Computed values

When Ag2CuAl (Pmm2) (on the lattice of Ag2CuSn) is calculated with DFT-PBE, the calculated electronic band gap is 0.00 eV.

We ran AM05 on AlScN2 (Pmc21, #26) (ordering with Pm symmetry, 67% of pairs unlike) and found that its calculated electronic band gap is 2.90 eV.

We ran HSE06@PBE on 8H-SiC (P63mc, #186) and found that its calculated electronic band gap is 2.69 eV. In the lab, it shows a band gap of 2.86 eV (8H, indirect, exciton gap).

When AlBi3O6 (R3, #146) is calculated with DFT-HSE06, the calculated electronic band gap is 3.42 eV.

When HfZrO4 (P4/mmm, #123) is calculated with HSE06@PBE, the calculated electronic band gap is 5.32 eV.

When In2ZnSe4 (I-4, #82) is calculated with mBJ, the calculated electronic band gap is 1.93 eV. Experiment gives it a band gap of 1.74 eV (thiogallate, 300 K, indirect, optical).

When Pb2ZrSnO6 (P4mm) (-3.6% uniaxial strain along [001]) is calculated with HSE06@PBE, the calculated electronic band gap is 3.44 eV.

We ran SCAN on In2Ga2NAs3 (Pm) and found that its calculated electronic band gap is 0.00 eV.

We ran DFT-HSE06 on Pb4ZrGe5 (I-4, #82) and found that its calculated electronic band gap is 0.60 eV.

When Ga6SbBi5 (Pmm2, #25) (+0.8% strain applied along the [100] axis) is calculated with DFT-r2SCAN, the calculated electronic band gap is 0.00 eV.

When a sheet of ZrHf3S8 is calculated with PBE+rVV10L, the calculated electronic band gap is 1.23 eV.

When ZrSiS (P4/nmm, #129) (under an applied pressure of 6 GPa) is calculated with DFT (LDA), the calculated electronic band gap is 0.00 eV. Experimentally, ZrSiS (tetragonal layered, P4/nmm) at ambient pressure has a band gap of 0 eV (metallic, no gap).

We ran BLYP on Sn5CdO6 (P4mm, #99) and found that its calculated electronic band gap is 0.25 eV.

We ran DFT-PBEsol on Nb6AlSb (Pm-3) (+1.5% uniaxial strain along [111], other dimensions held) and found that its calculated electronic band gap is 0.00 eV.

When InAl2P3 (P3m1) is calculated with DFT-PBE, the calculated electronic band gap is 1.35 eV.

We ran GW (G₀W₀@PBE) on GeSi3O8 (Immm, #71) (under an applied pressure of 8 GPa) and found that its calculated electronic band gap is 7.02 eV.

We ran PBE+D3(BJ) on NbZrHf2S8 (P-3m1, #164) and found that its calculated electronic band gap is 0.00 eV.

We ran DFT-PBE on baddeleyite-type TiO2 (P21/c) and found that its calculated electronic band gap is 2.16 eV. In experiments on TiO2 (anatase, I41/amd), the band gap is 3.3 eV (298 K, stated as direct).

We ran SCAN on Pb5C3Ge2 (P3m1) and found that its calculated electronic band gap is 0.00 eV.

When InAgCs2Br3Cl3 (Cmmm, #65) is calculated with DFT-HSE06, the calculated electronic band gap is 0.18 eV.

When a freestanding sheet of ZrTe2O8 (keeping the ZrMo2O8 lattice) is calculated with RPBE, the calculated electronic band gap is 2.62 eV.

We ran DFT (LDA) on Zr2Ni (I4/mcm) and found that its calculated electronic band gap is 0.00 eV. Experiment gives Zr2Ni (I4/mcm) a band gap of 0 eV (a metal, no gap).

We ran RPBE on TaSiC2 (P3m1) (+1% biaxial strain in the (10-10) plane) and found that its calculated electronic band gap is 0.00 eV.

When In2ClI (Amm2) (+2.4% biaxial strain in the (001) plane) is calculated with GLLB-SC, the calculated electronic band gap is 2.16 eV.